Calculated properties

[r²SCAN, with HSE06's ε∞] Ti2MnO5 [C2/c]: ω_max(Γ) with LO–TO splitting = 865 1/cm, static birefringence = 2.61
[r²SCAN's bands fitted to HSE06's (with spin-orbit coupling)] AlHg2CuTe4 [I-42m], temperature: 600, bands: hse06, carriers: holes, doping: 19: Eg of the adopted band structure in HSE06 with spin-orbit interaction = 0.70 eV
[HSE] Sn2PdTl2Cs2Te9 [P4_2/mcm]: computed electronic band gap Eg with SOC included = 1.15 eV
[optB86b-vdW] Bi4Po3 [R-3m]: density = 9.60 g/cm^3, energy relative to competing phases = -9 meV/atom, electronic DOS g(EF) = 0.03 per eV per atom
[r²SCAN+U] (111) monoclinic NbFeO4 surface [P2/c]: surface energy per unit area = 0.97 J/m^2
[Boltzmann equation in r²SCAN+U] V3Tl2O7 [P31c], temperature: 300 (remark: without scattering by spins): average lattice thermal conductivity at 300 K from the Boltzmann transport equation with r2SCAN+U = 0.65 W m-1 K-1, lattice thermal conductivity along the least conductive direction at 300 K (BTE, r2SCAN+U) = 0.35 W m-1 K-1, ratio of κph along the most conductive direction to that along the least conductive (300 K, Boltzmann equation, r²SCAN+U) = 3.57
[r²SCAN] Pd5Zr4Sb5 [I-4]: current spin polarization (I_maj − I_min)/(I_maj + I_min) = 0.00 %, ħω_p (minimum over directions) = 1.79 eV, maximum plasma frequency over all directions = 2.13 eV, ρλ product = 42.2 10⁻¹⁶ Ω m², resistivity–mean free path product along the most favorable axis = 34.0 10⁻¹⁶ Ω m², ρ0λ along the worst transport axis = 47.9 10⁻¹⁶ Ω m²
[r²SCAN] Ba2Mg3F10 [C2/m]: density = 4.51 g/cm^3, energy relative to competing phases = -3 meV/atom, E_coh = 5.19 eV per atom
[r²SCAN] (001) stannite-type GaZn2CuS4 surface: surface energy per unit area = 0.77 J/m^2
[r²SCAN] Cd2SbAs [Pca2_1], temperature: 600, carriers: electrons, doping: 19: ratio of POP to total scattering rate for electrons in the pristine crystal at T = 600 K = 89 %, 1/τ_POP (electrons, pure crystal, 600 K) = 52.0 per ps, σ (AMSET, ne = 10¹⁹ cm⁻³, T = 600 K) = 195 S/cm, electron deformation potential = 3.0 eV, high-frequency dielectric constant ε∞ used in the AMSET calculation = 19.4
[r²SCAN+rVV10] TaTl3S2 [R3m]: bandwidth of hyperbolic dispersion = 0.26 eV, CIE 1976 a,b chroma = 8, CIELAB L* = 78, a* (+ red, − green) = 0.00, yellowness (b*) = 8, minimum plasma frequency over polarization directions = 2.47 eV
[r²SCAN+rVV10] SnSb2 [P4/nmm]: Ep,mid/Ep,max of the three principal plasma energies = 0.76, total solar absorptance of a smooth, flat surface = 12 %, daylight transmittance at a film thickness of 10 nm = 16 %, −Re(ε)/Im(ε) at a wavelength of 633 nm = 2.18, R at 633 nm = 88 %, 633 nm reflectivity contrast between light polarizations = 1 points
[r²SCAN] In2SiTe [I-42d]: computed bandgap energy = 0.79 eV
[Boltzmann equation in PET-MAD, on a structure that the potential relaxed and DFT didn't] Ca6GaN5 [C2], temperature: 300: proportion of lattice thermal conductivity due to interband phonon tunnelling at 300 K (Boltzmann transport, machine-learned interatomic potential) = 20.23 %, 4-phonon scattering normalised by total scattering for heat-transporting modes at 300 K (phonon Boltzmann equation, MLFF) = 5.3 %, phonon mean-free-path at a normalised accumulated thermal conductivity of 0.5 at 300 K (Peierls–Boltzmann equation, ML interatomic potential) = 15.4 nm, lattice thermal conductivity along the a axis at 300 K from the Boltzmann transport equation with a machine learning interatomic potential = 2.69 W m-1 K-1, MLIP-based phonon thermal conductivity in the b direction at 300 K from Boltzmann transport theory = 2.91 W m-1 K-1, lattice thermal conductivity along [001] at 300 K obtained by solving the BTE with MLIP force constants = 3.61 W m-1 K-1
[r²SCAN] L12 Fe3Pt [Pm-3m]: cell volume per atom = 13.1 Å^3/atom [expt.: volume 12.97 Å³/atom (diffraction)]
[r²SCAN] RbGa5SnP6 [P3m1], (11-20) surface: surface energy per unit area = 0.81 J/m^2
[r²SCANh] Ga2SrTe4 [Fddd]: E_f = -0.93 eV per atom
[r²SCAN] ZrScTe3 [Imm2]: vF (rms) = 4.87 10⁵ m/s, ωp,a = 3.69 eV, Drude plasma frequency for E ∥ b = 3.32 eV, plasma energy along the c direction = 2.08 eV
[HSE] AlTl2Ge3SiBO12 [I-4]: computed minimum direct band gap = 5.60 eV
[r²SCAN] Ga2V5C3 [R-3m]: r2SCAN λ⟨ω²⟩ with spin-orbit correction where applied = 669 meV², α²F-weighted log-average phonon energy from r2SCAN, including any correction for SOC = 37.2 meV
[r²SCAN] Al7Zn2Cu2Li [P4/mmm]: net magnetization = 0.00 μB/atom
[DD-r²SCANH with spin-orbit coupling] rock-salt TlBr: computed bandgap energy = 3.32 eV [expt.: TlBr (Pm-3m): band gap 2.8 eV]
[r²SCAN] Hf27N26 [Fm-3m]: Ep,mid/Ep,max of the three principal plasma energies = 1, total solar absorptance of a smooth, flat surface = 20 %, daylight transmittance at a film thickness of 10 nm = 44 %, −Re(ε)/Im(ε) at a wavelength of 633 nm = 2.20, R at 633 nm = 83 %, 633 nm reflectivity contrast between light polarizations = 0 points
[r²SCAN+rVV10] (001) ZnSiAs2 surface [P-4m2] (remark: may be polar): surface energy per unit area = 1.76 J/m^2
[r²SCAN] half-Heusler BiRhTi, temperature: 600, carriers: electrons, doping: 19: longitudinal elastic constant supplied to AMSET = 199 GPa
[r²SCAN] (10-1) HfY2N3 surface [C2/m]: surface energy per unit area = 1.31 J/m^2
[Boltzmann equation in PET-MAD, on a structure that the potential relaxed and DFT didn't] SnZrSe3 [R-3], temperature: 300: directionally averaged lattice contribution to the thermal conductivity at 300 K (MLFF + BTE) = 0.99 W m-1 K-1, lattice contribution to the thermal conductivity at 300 K, maximum over all directions (Boltzmann transport, machine-learnt potential) = 1.01 W m-1 K-1, MLIP-BTE phonon thermal conductivity at 300 K, minimised over all directions = 0.93 W m-1 K-1, ratio of κL along the most conductive direction to that along the least conductive at 300 K (Boltzmann transport, ML interatomic potential) = 1.09, directionally averaged lattice thermal conductivity κL of the isotopically pure crystal at 300 K from the phonon BTE with an ML potential = 0.99 W m-1 K-1, MLIP-BTE average phonon linewidth normalized by frequency at 300 K = 4.90 %
[r²SCAN] VO2F [Cc]: maximum thickness-mode coupling k_t² for longitudinal bulk acoustic waves = 50.0 %, piezoelectric charge coefficient d33 along the direction of its maximum = 45.8 pC/N, maximum longitudinal piezoelectric stress coefficient = 2.15 C/m², maximum e31,f = 2.52 C/m², highest longitudinal piezoelectric g constant = 295.4 mV m/N, maximum energy harvesting figure of merit e31,f²/ε = 13.4 GPa
[HSE] AlMnSi [Fdd2]: computed minimum direct band gap = 0.96 eV
[r²SCAN+rVV10] (111) Pd3Se4 surface [Fd-3m]: electron work function = 5.03 eV
[r²SCAN] NbTaN2 [Pm]: computed bandgap energy = 0.00 eV
[r²SCAN] CoMnW2B2 [Pmn2_1]: cell volume per atom = 10.4 Å^3/atom